Calculated properties

indium gallium aluminum arsenide In3GaAlAs5 (Imm2) | PET-OMAD-S (machine-learned potential) (remark: without LO-TO splitting) | highest optical phonon frequency at Γ 346 cm⁻¹
Zn4Hg2TeSSe4 (C2), +3.6% [100]/[010] shear strain | HSE06 hybrid DFT (remark: without LO-TO splitting) | highest optical phonon frequency at Γ 285 cm⁻¹
rhombohedral Al4C3 (R-3m) | DFT (PBEsol) (remark: without LO-TO splitting) | highest optical phonon frequency at Γ 860 cm⁻¹; vs measured: highest zone-centre phonon = 864.4 cm⁻¹ (powder, Raman)
SiCl3 (R-3) | DFT-LDA (remark: without LO-TO splitting) | highest optical phonon frequency at Γ 626 cm⁻¹
magnetite (ferrosoferric oxide), +3% [001] uniaxial strain, lateral dimensions fixed | DFT (PBEsol) (remark: doubtful; without LO-TO splitting) | highest optical phonon frequency at Γ 598 cm⁻¹; vs measured: unstrained Fe3O4 (inverse spinel, Fd-3m): highest zone-centre phonon = 668 cm⁻¹ (A1g Raman mode, Raman spectroscopy)
Cd3ZnTe4 (Amm2), +3% uniaxial strain along [100], other dimensions held | HSE06 hybrid DFT (remark: without LO-TO splitting) | highest optical phonon frequency at Γ 155 cm⁻¹
GdPd2In (Fm-3m), +2% biaxial strain in the (001) plane | PET-OMat-S (machine-learned potential) (remark: without LO-TO splitting) | highest optical phonon frequency at Γ 135 cm⁻¹
RhNi (P4/mmm) | PET-OMAD-S (machine-learned potential) (remark: without LO-TO splitting) | highest optical phonon frequency at Γ 267 cm⁻¹
intermetallic Mg4RhPd2Au (R-3m), -1% axial strain in the [0001] direction | r2SCAN meta-GGA (remark: without LO-TO splitting) | highest optical phonon frequency at Γ 307 cm⁻¹
niobium monoselenide (NbSe) (P6_3/mmc) | DFT (PBEsol) (remark: without LO-TO splitting) | highest optical phonon frequency at Γ 243 cm⁻¹
intermetallic SrCuBi (P6_3/mmc) | r2SCAN meta-GGA (remark: without LO-TO splitting) | highest optical phonon frequency at Γ 158 cm⁻¹
zirconium vanadium carbide ZrV2C2 (R-3m) | DFT (PBEsol) (remark: without LO-TO splitting) | highest optical phonon frequency at Γ 613 cm⁻¹
indium yttrium aluminum nitride InY2AlN4 (I-4) | r2SCAN meta-GGA (remark: without LO-TO splitting) | highest optical phonon frequency at Γ 630 cm⁻¹
intermetallic BaLa2Zn2 (Cmmm), with the lattice vectors of BaCa2Zn2 | PET-OMat-S (machine-learned potential) (remark: without LO-TO splitting) | highest optical phonon frequency at Γ 165 cm⁻¹
Zn2MgGe3As6 (C2) | r2SCAN meta-GGA (remark: without LO-TO splitting) | highest optical phonon frequency at Γ 331 cm⁻¹
LaCsSe2O8 (P-3m1), with the lattice vectors of CsLaS2O8 | r2SCAN meta-GGA (remark: without LO-TO splitting) | highest optical phonon frequency at Γ 988 cm⁻¹
cesium potassium copper fluoride Cs2KCuF6 (Fm-3m) | DFT-LDA (remark: without LO-TO splitting) | highest optical phonon frequency at Γ 502 cm⁻¹
HfTi2S6 (P-31m), -0.5% biaxial strain in the (0001) plane | r2SCAN+D3(BJ) (remark: without LO-TO splitting) | highest optical phonon frequency at Γ 362 cm⁻¹
intermetallic NbRu2Cu (P4/mmm) | HSE06 hybrid DFT (remark: without LO-TO splitting) | highest optical phonon frequency at Γ 246 cm⁻¹
W6PtGa (Pm-3) | HSE06 hybrid DFT (remark: without LO-TO splitting) | highest optical phonon frequency at Γ 268 cm⁻¹
copper zirconium sulfide Cu4ZrS4 (I-42m) | r2SCAN meta-GGA (remark: without LO-TO splitting) | highest optical phonon frequency at Γ 426 cm⁻¹
barium vanadium palladium oxide BaV2PdO8 (P-3), (11-20) plane strained biaxially by -2% | r2SCAN meta-GGA (remark: without LO-TO splitting) | highest optical phonon frequency at Γ 949 cm⁻¹
lutetium hafnium niobium oxide LuHfNbO6 (P-31c) | SevenNet-0 (machine-learned potential) (remark: without LO-TO splitting) | highest optical phonon frequency at Γ 689 cm⁻¹
copper germanium telluride (Cu2GeTe3) (Imm2) | PET-OMAD-S (machine-learned potential) (remark: without LO-TO splitting) | highest optical phonon frequency at Γ 214 cm⁻¹